Calculated properties

Ruddlesden-Popper strontium orthotitanate (space group I4/mmm, No. 139)
functional: hybrid DFT (HSE06)
computed bandgap energy: 3.57 eV
measured: band gap 3.52 eV (powder, 295 K, diffuse reflectance)